Computed values

Compound; Space group; Method; Calculated energy gap [eV]; lab value
Fe2BiRbO5; P4/mmm, No. 123; r2SCAN+U; 2.00; -
PtMgCsF5; Imma, No. 74; r²SCAN; 1.60; -
HgAgAsS3; Cc, No. 9; HSE; 2.03; band gap 1.9 eV (powder)
HfONH; Pnma; HSE; 4.34; -